Calculated properties

Ru2CoNi2Al5 in P4mm, (110) surface, 6.2 Å film / HSEsol / electron work function 4.95 eV
K₂CuCoH₆ (112̄0) in P3̄m1, film 8.3 angstroms in thickness / HLE17 / CBM depth below vacuum 2.96 eV
TiCoAl in Cmcm, (001) surface, 10.0 Å film / HSE06 / electron work function 4.11 eV
ε-FeSi-type nickel monosilicide, gallium substitutional on silicon, 25% Ga-doped / LAK / density of states within about 0.4 eV of the Fermi energy 0.283 states/eV per atom
YNpSb₂ in P4/mmm / r2SCAN / V/N 31.0 Å³ per atom
alpha-mercuric sulfide / r2SCAN+D3(BJ) / lattice parameter a 4.180 Å / unit-cell parameter c 9.555 Å; vs experiment: a = 4.149, c = 9.495 Å (cinnabar, 298 K, X-ray diffraction)
Ni₃Au₂CuSn₆ (112̄0) in P3̄1m, film 10.6 angstroms in thickness / SCAN+rVV10 (remark: doubtful: it includes the strain energy of another functional's geometry) / surface energy 1.17 J/m2
2H-NbTe2 in P63/mmc, neutral Te-on-Nb antisite, 24-atom cell, Te-rich / HSE06+D3(BJ) (remark: doubtful: it includes the strain energy of another functional's geometry) / formation energy 0.85 eV
CuGaBr4 in I-4, Te substituting for Br, 1 in 20 / PBEsol / substitutional energy 1.77 eV
indium(III) nitride in I4/mmm, neutral missing indium atom, 32-atom simulation cell, -2.4% equibiaxial strain parallel to (001) / LAK / density of states within about 0.4 eV of the Fermi energy 0.418 states/eV per atom
A15 Mo₃Al, zinc substitutional on aluminum, site fraction 1/8 / HSE06 / substitutional energy 1.12 eV
Zr₃PtCu₂Al₃ (101̄0) in P6̄2m, film 11.4 angstroms in thickness / r2SCAN / surface energy 2.21 J/m2
ZrCrNi4 in F-43m, neutral Ni-on-Cr antisite, 24-atom cell / HSE06 (remark: not the ground state) / density of states within about 0.4 eV of the Fermi energy 0.418 states/eV per atom / spin polarization near the Fermi level -14.23 % / net spin magnetic moment per cell 19.52 Bohr magnetons / maximum site-projected spin moment 3.832 Bohr magnetons
ZrSn₂S₂Se₄ in Cm, two-dimensional crystal, 2-layer slab / HSE06+D3 / mean nearest-neighbour distance 2.615 Å / distance between the outermost atomic planes 9.620 Å / average spacing between adjacent layers 6.350 Å
LiSrCrF6 in P312, neutral Cr interstitial, 27-atom cell / DD-RSH-CAM / calculated HOMO-LUMO energy gap ΔEHL 5.749 eV / net spin magnetic moment per cell 15 Bohr magnetons / maximum site-projected spin moment 3.771 Bohr magnetons
Sn₅Si in Cmc2₁ / r2SCAN / arithmetic mean of the Voigt and Reuss shear moduli 22.74 GPa / E_VRH 57.49 GPa / ΔH_mix from the Cmcm end members Si and Sn 67.61 meV per atom / Hill-averaged Poisson ratio 0.264 / Vickers hardness (empirical model) 3.434 GPa / vL (polycrystal) 3.804 km/s
ordered Cd₀.₆Zn₀.₄Te (010) in Cm, film 8.9 angstroms in thickness / PET-OMAD-S (machine-learned potential) / surface energy 0.26 J/m2
TiTa₂NbC₄ in P4mm, molybdenum substitutional on tantalum (site 1 of 2), site fraction 1/8 / AM05 / density of states within about 0.4 eV of the Fermi energy 0.327 states/eV per atom
BeZnTe₂ (112̄0) in P3m1, film 10.3 angstroms in thickness / HSE12s / calculated bandgap energy 2.69 eV
tetragonal SiS2 in I-42d, Pb substituting for Si, 12.5% Pb / DD-r2SCANH / calculated maximum bandgap in the neighbourhood of the Fermi energy 3.174 eV / calculated HOMO-LUMO energy gap ΔEHL 3.174 eV
W₂IrPt (110) in P4/mmm, film 5.8 angstroms in thickness / r2SCAN+rVV10+SOC (remark: doubtful) / density of states within about 0.2 eV of the Fermi energy 0.834 states/eV per atom
Pd₆Au₅Al (001) in Immm, film 6.2 angstroms in thickness / HSE06 / electron work function 5.03 eV
YFe₂Ge₂ (100) in I4/mmm, film 3.9 angstroms in thickness / PBEsol / calculated bandgap energy 0.00 eV; vs experiment: bulk YFe2Ge2 (ThCr2Si2 type, I4/mmm): band gap = 0 eV (a metal, no gap)
Co in P6/mmm, (11-20) surface, 9.7 Å film / HSE06 (remark: doubtful: the cells may be in different spin or electronic states, so their differences needn't come from the stated change) / density of states within about 0.2 eV of the Fermi energy 0.229 states/eV per atom / spin polarization near the Fermi level -4.01 %
BaSrTiMnSe₆ in P3m1 / PBEsol / magnetic moment 0.28 Bohr magnetons per atom
Rb₂LiIrH₆ (112̄0) in P3̄m1, film 11.8 angstroms in thickness / WC (remark: doubtful: it includes the strain energy of another functional's geometry) / surface energy 0.30 J/m2
Ge₅Si₇ in Pm, neutral missing silicon atom (site 3 of 7), silicon-rich, 24 atoms/cell / HSE06 (remark: doubtful: it includes the strain energy of another functional's geometry) / formation energy 3.20 eV
gamma-copper iodide in F4̄3m / r2SCAN+D4 / V/N 26.9 Å³ per atom; vs experiment: volume = 29.08 Å³/atom (diffraction)
Cr2Ti2WC5 in R-3m, V substituting for W, 1 in 4 / r2SCAN / lattice parameter a 3.015 Å / unit-cell parameter c 36.45 Å / mean distance between the dopant and its 6 nearest neighbours 2.125 Å / volume change per atom -0.808 %
La₆In₂N (111) in Fm3̄m, film 5.8 angstroms in thickness / PBEsol / density of states within about 0.2 eV of the Fermi energy 1.556 states/eV per atom
RbTl2F7 in Cmmm, (100) surface, 3.4 Å film / N12 / CBM depth below vacuum 6.53 eV
LaGe₂NbO₈ in I4̄, strontium substitutional on lanthanum, site fraction 1/4 / SCAN+rVV10 (remark: doubtful: the moment doesn't fit the electron count, so bands are partly filled on this k-mesh) / net spin magnetic moment per cell 0.547 Bohr magnetons / maximum site-projected spin moment 0.031 Bohr magnetons